GaAl₃N₄ in #215 by HSE06@PBE → theoretical Eg 4.6 eV; vs experimental value: GaAl3N4 (alloy, P63mc): band gap = 5.2 eV (film, doped, 295 K, photoluminescence)
AgAl₅S₈ in #216, under 9 GPa by HSE06 hybrid DFT → theoretical Eg 2.5 eV
W₂Se₃Te, free-standing 2D crystal, ε_biax = -1% in plane by r2SCAN+rVV10 → theoretical Eg 1.6 eV
Sr2OF2 in Cmmm by HSE06@PBE → theoretical Eg 4.5 eV